Computed values

r²SCAN gives TaNbC2 [Fd-3m, cubic] (remark: doubtful: it includes the strain energy of another functional's geometry) a configurational energy (P4/mmm ordering taken as zero) of -2.601 meV atom⁻¹.
rev-vdW-DF2 predicts that HfSnS4 [Cmmm] (+1.5% uniaxial strain along [100], other dimensions held) has a DOS near EF (about ±0.2 eV) of 0.075 states/eV per atom.
GGA-PBE gives HfZrN [Cmmm, orthorhombic] (lattice parameters set to HfTiN values) a mean nearest-neighbour (NN) spacing of 2.129 Å and a mean distance d_avg of the 3 nearest atoms from the Zr site of 2.116 Å.
PBEsol0 predicts that HfTi2GeO8 [P2/m] has a calculated Eg (direct) of 3.978 eV.
GGA-PBEsol gives CdZn3S3Se [R3m, rhombohedral] (under uniaxial strain of -1.5% in the [0001] direction) an εs of 9.6.
SevenNet-0 (machine-learned potential) gives BaMnIrAs2 [I-4m2, tetragonal] a bulk modulus of 55 GPa.
LDA gives In2GaAlN4 [P3m1, trigonal] (P3m1-ordered, unlike-pair fraction 10%) (remark: doubtful: it includes the strain energy of another functional's geometry) a ΔEf of -0.79 eV per atom.
Stillinger-Weber (force field) gives Cd2Zn6S6TeSe [Pm, monoclinic] (ε_biax = +3% in the (100) plane) a volume of 23.3 Å3/atom.
PBE+U predicts that Eu2Au5C4 [Fmmm, orthorhombic] has a magnetic moment of 1.28 μB per atom.
MACE-MPA-0 (machine-learned potential) predicts that Li2SbNbO6 [R-3, rhombohedral] has a polycrystalline shear modulus in the Voigt-Reuss-Hill approximation of 91.58 GPa, an E_VRH of 223.2 GPa, an elastic stiffness constant C11 of 252.5 GPa, an elastic stiffness constant C12 of 55.32 GPa, an elastic stiffness constant C13 of 84.92 GPa and an elastic stiffness constant C33 of 233.6 GPa.
r²SCAN predicts that Au3CuSn4 [C2/m, monoclinic] (ε_biax = -2% in the (001) plane) has an a-axis length of 12.89 Å, a b-axis lattice constant of 4.250 Å, a c-axis lattice parameter of 7.536 Å, a crystallographic density Dx of 10.87 g/cm^3, a mean nearest-neighbour (NN) spacing of 2.701 Å and a minimum first-shell distance around Au of 2.591 Å.
GGA-PBEsol predicts that HfVO4 [I-4m2, tetragonal] (Imm2 starting structure) has a magnetic moment of 0.17 μB per atom.
rigid-ion Morse (force field) predicts that MgZn2O3 [P3m1, trigonal] has a bulk modulus of 141 GPa.
LDA predicts that Y2CoGa8 [P4/mmm] has a DOS near EF (about ±0.4 eV) of 0.331 states/eV per atom.
HSE06@PBE predicts that Ca3ZrSn2O9 [Cmmm, orthorhombic] has a calculated Eg (direct) of 4.377 eV.
GGA-PBE gives orthorhombic perovskite ScAlO3 (ε_biax = -1.2% in the (001) plane) a softest optical mode frequency at q = 0 (negative if unstable) of 142.5 cm⁻¹, an average ε∞ of 4.442 and a directionally averaged long-wavelength refractive index of 2.108.
MS2 predicts that Lu2YSc3O9 [P3m1, trigonal] (ε_biax = +3% in the (0001) plane) has a hole conductivity effective mass (directional harmonic mean) of 1.029 m0, an elastic strain energy of 19.32 meV atom⁻¹ and a direction-averaged in-plane stress σip (positive for tension) of 8.109 GPa.
AM05 gives Zr3Ag [Pm-3m, cubic] (ε_biax = -0.5% in the (001) plane) a volume of 20.6 Å3/atom. When unstrained Zr3Ag (P4/mmm) is measured, the volume is 20.78 Å³/atom (diffraction).
MACE-MPA-0 (machine-learned potential) predicts that Ni3CuSn2 [P-6m2, hexagonal] has a bulk modulus of 130 GPa.
WC predicts that PtGe2 [P6/mmm, hexagonal] has a DOS near EF (about ±0.2 eV) of 0.668 states/eV per atom and an avg. Fermi velocity vF of 6.178 10⁵ m/s.
GGA-PBEsol gives Fe13Sn3 [Pm-3m] (at 10 GPa) a volume of 11.9 Å3/atom.
PET-OMat-S (machine-learned potential) predicts that Cu6GaPb [Pmm2, orthorhombic] (under uniaxial strain of -1% in the [100] direction) has a volume of 14.2 Å3/atom.
LDA predicts that Mo4S3Se4Te [P3m1] (remark: doubtful: it includes the strain energy of another functional's geometry) has a ΔEf of -0.78 eV per atom.
PBE+D3(BJ) gives W2MoVS8 [Pmm2] (-1.5% biaxial strain in the (010) plane) a maximum first-shell bond length around tungsten of 2.394 Å and a perpendicular strain ε⊥ along the (010) normal of 0.485 %.